Simulation summary

Q: What does DFT (r2SCAN) give for Y$_{4}$PtAsS$_{2}$ (space group P2/m, monoclinic)?
A: The electrons per atom (filled shells, Y 4d) is 2.0, the band centre from the Fermi level (filled shells, Y 4d) is -3.25 eV, the electrons per atom (filled shells, Pt 5d) is 9.0, the band centre from the Fermi level (filled shells, Pt 5d) is -3.63 eV, the electrons per atom (filled shells, As 4s) is 1.5 and the band centre from the Fermi level (filled shells, As 4s) is -11.16 eV.

Q: What does DFT (r2SCAN) give for TiPdBi (space group I4/mmm)?
A: The magnetisation is 0.21 T and the spin polarisation at Fermi level is 27 %.

Task: estimate the DFT (r2SCAN) result for ScMgPdAu (space group F-43m, cubic).
Answer: colour CIELAB (L*) 76, colour CIELAB (a*) 11, colour CIELAB (b*) 12 and colour CIELAB (C*) 16

Q: What does r2SCAN+rVV10 give for Rb$_{2}$ZrTiS$_{5}$ (space group Cmc2$_{1}$, orthorhombic)?
A: The electrons per atom (filled shells, Rb 4p) is 6.0, the band centre from the valence band top (filled shells, Rb 4p) is -9.67 eV, the electrons per atom (filled shells, Zr 4d) is 2.7, the electrons per atom (filled shells, Ti 3d) is 2.6, the electrons per atom (filled shells, S 3p) is 4.8 and the band centre from the valence band top (filled shells, S 3p) is -1.74 eV.

Task: estimate the DFT (r2SCAN) result for CrIrO$_{4}$ (space group Cmmm, orthorhombic).
Answer: mean spins with what they induce (Cr) 1.45 μB

Q: What does DFT (r2SCAN) give for Y$_{3}$InN (space group P6$_{3}$/mmc, hexagonal)?
A: The interband ε2 (3 eV) is 9.2 and the interband ε2 (5 eV) is 6.7.

Q: What does r2SCAN+rVV10 give for Rb$_{6}$CaBr$_{8}$ (space group R-3, rhombohedral)?
A: The energy above hull is 26 meV/atom, the cohesive energy is 3.31 eV/atom and the density is 3.54 g/cm³.

Q: What does r2SCAN+U shifted to the HSE06 gap give for MgMn$_{2}$O$_{4}$ (space group Cc, monoclinic)?
A: The refractive index at long wavelengths is 2.18, the electronic permittivity is 4.74, the refractive index at 589 nm is 2.34, the birefringence at long wavelengths is 0.129, the birefringence at 589 nm is 0.217 and the onset of direct absorption at 1 per μm is 2.45 eV.

Task: estimate the DFT (r2SCAN) result for Ba$_{2}$Pt$_{4}$ZnGe$_{3}$ (space group P-4m2, tetragonal).
Answer: mean Bader charge (Ba) 1.30 e, mean Bader charge (Pt) -0.97 e, mean Bader charge (Zn) 0.42 e and mean Bader charge (Ge) 0.29 e

Q: What does DFT (r2SCAN) give for La$_{5}$IrGe$_{2}$N (space group Cmc2$_{1}$, orthorhombic)?
A: The states at the Fermi level is 0.58 per eV per atom.

Task: estimate the r2SCAN+rVV10 result for C$_{12}$OBr$_{10}$ (space group P-1, triclinic).
Answer: mean electron effective mass 0.76 m_e

Task: estimate the DFT (r2SCAN) result for Sr$_{2}$NiZn$_{6}$ (space group P-3m1, trigonal).
Answer: mean Bader charge (Sr) 1.30 e, mean Bader charge (Ni) -0.65 e and mean Bader charge (Zn) -0.33 e

Task: estimate the DFT (r2SCAN) result for ZrRh$_{2}$Cu (space group Fm-3m, cubic).
Answer: plasma frequency 4.37 eV, rms Fermi velocity 3.78 ×10⁵ m/s and resistivity times mean free path 10.6 ×10⁻¹⁶ Ω m²

Task: estimate the DFT (r2SCAN) result for Ni$_{3}$Sb$_{2}$Se$_{2}$ (space group C2/m, monoclinic).
Answer: unscreened plasma energy of free electrons 3.59 eV, least unscreened plasma energy over polarisations 2.92 eV, lowest plasmon 19.05 eV, plasmonic quality −ε1/ε2 at 633 nm 0.05, sunlight absorbed by an opaque piece 43 % and daylight through a 10 nm film 25 %

Task: estimate the DFT (r2SCAN) result for LaY4P5 (space group Immm).
Answer: absorption of a small sphere in water (400 to 700 nm) 11 μm²/μm³ and absorption of a small sphere in water (700 to 1350 nm) 4.2 μm²/μm³

Q: What does DFT (r2SCAN) give for Sr$_{2}$MgAg$_{3}$As$_{4}$ (space group P-4m2, tetragonal) (remark: metallic, and in good metals electrons carry most of the heat)?
A: The bulk over shear modulus is 2.65, the longitudinal sound speed is 4.00 km/s, the transverse sound speed is 2.01 km/s, the mean sound speed is 2.25 km/s, the Debye temperature is 237 K and the minimum lattice thermal conductivity is 0.56 W/(m K).

Q: What does r2SCAN+rVV10 give for PdVTe$_{6}$ (space group P-1, triclinic)?
A: The quadrupole coupling size (V) is 2.92 MHz and the highest NQR line (V) is 0.560 MHz.

Task: estimate the r2SCAN+rVV10 shifted to the HSE06 gap result for K$_{2}$LiEuCl$_{6}$ (space group Fm-3m, cubic).
Answer: refractive index at long wavelengths 1.69, electronic permittivity 2.86, refractive index at 589 nm 1.77, onset of direct absorption at 1 per μm 2.52 eV, calculated onset above band gap 0.12 eV and onset of direct absorption at 10 per μm 2.67 eV

Q: What does DFT (r2SCAN) give for Na$_{2}$Ba$_{6}$Si$_{4}$O$_{15}$ (space group P2$_{1}$/c, monoclinic)?
A: The shear modulus is 43.6 GPa, the Young's modulus is 111 GPa, the Poisson ratio is 0.28, the density is 4.93 g/cm³, the hydrostatic bulk modulus is 82.1 GPa and the universal anisotropy index is 0.06.

Q: What does DFT (r2SCAN) give for Al (space group Pm-3n)?
A: The plasma frequency is 9.94 eV, the rms Fermi velocity is 12.5 ×10⁵ m/s and the resistivity times mean free path is 6.70 ×10⁻¹⁶ Ω m².
In experiments on Al (Fm-3m), the plasma energy is 15.3 eV (Drude fit to optical data) and the product of resistivity and mean free path is 7.6 10⁻¹⁶ Ω m² (single crystal, by Fuchs' model, residual resistivity against thickness).

Q: What does DFT (r2SCAN) give for Nb$_{6}$MoRh (space group Pm-3, cubic)?
A: The electrons per atom (filled shells, Nb 4d) is 4.2, the band centre from the Fermi level (filled shells, Nb 4d) is -2.03 eV, the electrons per atom (filled shells, Mo 4d) is 5.2, the band centre from the Fermi level (filled shells, Mo 4d) is -1.92 eV, the electrons per atom (filled shells, Rh 4d) is 8.1 and the band centre from the Fermi level (filled shells, Rh 4d) is -3.09 eV.

Q: What does DFT (r2SCAN) give for BaNiTiS$_{3}$ (space group Cmcm, orthorhombic)?
A: The elastic constant (C44) is 34.0 GPa, the elastic constant (C55) is 37.9 GPa and the elastic constant (C66) is 53.3 GPa.

Task: estimate the DFT (r2SCAN) result for BaEr$_{2}$S$_{4}$ (space group Pnma, orthorhombic).
Answer: bulk modulus 67 GPa

Task: estimate the DFT (r2SCAN) result for CaIrIn$_{2}$ (space group Cmcm, orthorhombic).
Answer: calculated band gap with spin-orbit coupling 0.00 eV